{"compound": "Cs2VO(SO4)2", "space_group": "Cc, monoclinic", "method": "r²SCAN+U+rVV10", "formation energy per atom [eV atom⁻¹]": -2.03}
{"compound": "Cu4MnTiO6", "space_group": "Cm, monoclinic", "method": "r²SCAN+U", "bulk modulus B0 [GPa]": 111}
{"compound": "VOF", "space_group": "P212121", "system": "couplings: orders-hse06, transition: Curie, tesla: 5", "method": "HSE06 fit to orders, Monte Carlo", "HSE06 Curie temperature by total-energy mapping [K]": 155}
{"compound": "FeTiO3F", "space_group": "P21, monoclinic", "method": "r²SCAN+U", "maximum on-site magnetic moment [μ_B]": 3.94, "magnetisation μ0M [T]": 0.00, "FM stabilisation energy against the most favourable competing order [meV per magnetic atom]": -119}
{"compound": "Mn2Cu3Ga(20-25)", "space_group": "R-3m, rhombohedral", "method": "r2SCAN meta-GGA", "electron work function [eV]": 4.12}
{"compound": "BaLaMnF7", "space_group": "I4mm, tetragonal", "method": "r²SCAN+U", "formation energy per atom [eV atom⁻¹]": -3.69}
{"compound": "LiAg2F6", "space_group": "C2/c, monoclinic", "method": "r2SCAN meta-GGA", "elastic shear modulus [GPa]": 16, "elastic modulus (E) [GPa]": 44}
{"compound": "KSrGeNbO6", "space_group": "F-43m, cubic", "method": "a learned potential, quasi-harmonic to first order, on a structure that the potential relaxed and DFT didn't", "average linear thermal expansion coefficient at 300 K (machine-learning potential) [ppm/°C]": 7.4, "mean linear thermal expansion coefficient from 300 to 1000 K predicted by a machine-learning potential [ppm/°C]": 8.9, "Grüneisen γ (300 K, ML potential)": 1.60, "MLIP-predicted isochoric thermal pressure coefficient at 300 K [MPa/K]": 4.42, "linear thermal expansion coefficient along the a axis at 300 K from a machine-learning potential [ppm/°C]": 7.4, "linear thermal expansion coefficient along the b axis at 300 K from a machine-learned potential [ppm/°C]": 7.4}
{"compound": "La2MgS4", "space_group": "I-42d, tetragonal", "method": "r²SCAN+rVV10", "formation energy per atom [eV atom⁻¹]": -2.20}
{"compound": "Ag3ScO3", "space_group": "P-1, triclinic", "method": "r2SCAN meta-GGA", "volumetric mass density [g cm⁻³]": 6.77, "E_hull (compound itself excluded from the hull) [meV atom⁻¹]": 23, "cohesive energy [eV atom⁻¹]": 4.49}
{"compound": "V2AuGe", "space_group": "Pmmn", "method": "r2SCAN meta-GGA", "formation energy per atom [eV atom⁻¹]": -0.15}
{"compound": "FePtInO5", "space_group": "P-1, triclinic", "method": "r²SCAN+U", "volumetric mass density [g cm⁻³]": 7.41, "E_hull (compound itself excluded from the hull) [meV atom⁻¹]": 168}
{"compound": "Au3SbSe4", "space_group": "P-1", "method": "r²SCAN+rVV10", "formation energy per atom [eV atom⁻¹]": -0.09}
{"compound": "InNbO3", "space_group": "P21/c, monoclinic", "system": "treated as non-magnetic", "method": "r2SCAN meta-GGA", "formation energy per atom [eV atom⁻¹]": -2.33}
{"compound": "VPt2Sb3", "space_group": "R-3c, rhombohedral", "method": "r²SCAN+rVV10", "volumetric mass density [g cm⁻³]": 10.78, "E_hull (compound itself excluded from the hull) [meV atom⁻¹]": 188, "cohesive energy [eV atom⁻¹]": 4.61, "DOS at the Fermi level [per eV per atom]": 0.45}
{"compound": "BiSbSe4", "space_group": "C2/m, monoclinic", "method": "r²SCAN+rVV10", "net magnetic moment μ [Bohr magnetons per atom]": 0.00}
{"compound": "LaMg2AsS5", "space_group": "P63/mmc, hexagonal", "method": "r²SCAN+rVV10", "volumetric mass density [g cm⁻³]": 3.20, "E_hull (compound itself excluded from the hull) [meV atom⁻¹]": 172, "cohesive energy [eV atom⁻¹]": 4.28}
{"compound": "YCu2O4", "space_group": "C2/c", "method": "HSE06 hybrid DFT", "HSE06-calculated average altermagnetic (AM) splitting of opposite-spin bands [eV]": 0.039}
{"compound": "FePb2Sb", "space_group": "P21/m, monoclinic", "method": "r²SCAN+rVV10", "calculated electronic band gap [eV]": 0.00}
{"compound": "pyrochlore calcium pyroantimonate", "method": "r2SCAN meta-GGA", "calculated lowest direct bandgap [eV]": 0.56}
{"compound": "Ruddlesden-Popper Sr2TiO4", "space_group": "I4/mmm", "method": "HSE06 hybrid DFT", "calculated electronic band gap [eV]": 3.52, "experimental value": "band gap = 3.52 eV (powder, 295 K, diffuse reflectance)"}
{"compound": "Na2CoSn5", "space_group": "I-42d, tetragonal", "method": "r2SCAN meta-GGA", "atomic volume [Å^3/atom]": 26.8}
{"compound": "rutile magnesium difluoride", "method": "SCAN", "volumetric mass density [g cm⁻³]": 3.24, "experimental value": "density = 3.148 g/cm³ (sellaite, artificial material)"}
{"compound": "Mg4Ni2MnO8", "space_group": "Pmmn", "method": "r²SCAN+U", "formation energy per atom [eV atom⁻¹]": -2.36}